Calculated properties

With PBEsol, we obtain for antifluorite K2O (Fm-3m) an average volume per atom of 21 Å^3/atom. When K2O (Fm-3m) is measured, the volume is 22.22 Å³/atom (diffraction).

Calculations on dyscrasite (Ag₃Sb) (Pmm2, no. 25) (+1% biaxial strain in the (001) plane, other dimensions held) with SCAN yield a D(E) averaged from about 0.2 eV below to about 0.2 eV above EF of 0.276 states/eV per atom.

Calculations on titanium orthosilicate (TiSiO₄) (F4̄3m, no. 216) (+3.6% shear strain between [110] and [001]) with PET-MAD-S 1.6 (machine-learned potential) yield a lowest ω_opt(Γ) (< 0 if imaginary) of -53.82 cm-1.

Calculations on BScZn₃ (Pm3̄m, no. 221) with r²SCAN (remark: doubtful) yield an average volume per atom of 15 Å^3/atom.

Calculations on GeSi2N4 (Pm) (-2% biaxial strain in the (100) plane) with PBEsol yield an effective mass of electrons of 0.43 m_0.

With PBE, we obtain for Hf4ZrN5 (R-3m) (-0.5% biaxial strain in the (0001) plane) an average volume per atom of 12 Å^3/atom.

With LDA, we obtain for ordered Rb₃In₀.₅Al₀.₅O₃ (Cm, no. 8) (remark: doubtful) an orientationally averaged effective hole mass (harmonic average) of 6.364 m_0.

With PBEsol, we obtain for Hf3Si3N8 (P-6) a calculated minimum direct band gap of 2.283 eV.

Calculations on AgF₆GeRb (P3m1, no. 156) (+1.6% uniaxial strain along [0001]) with PBE yield a strain energy of -0.127 meV/atom and a uniaxial tensile stress (negative in compression) of 0.213 GPa.

With revPBE, we obtain for half-Heusler IrMnSb (F-43m) (-2.4% uniaxial strain along [001]) a D(E) averaged from about 0.2 eV below to about 0.2 eV above EF of 0.470 states/eV per atom, a mean Fermi speed of 4.290 10⁵ m/s, a spin polarisation of the electronic states near the Fermi level of 47.06 % and a highest spin moment of any atom of 3.268 μ_B.

Calculations on CaMg2Bi2 (P-3m1) (-1% uniaxial strain along [1-100]) with r²SCAN yield a strain energy of 0.629 meV/atom and a uniaxial tensile stress (negative in compression) of -0.655 GPa.

With PBE, we obtain for ordered Sc₀.₅Ga₀.₅N (R3̄m, no. 166) (-1.5% uniaxial strain along [0001]) an average volume per atom of 11 Å^3/atom.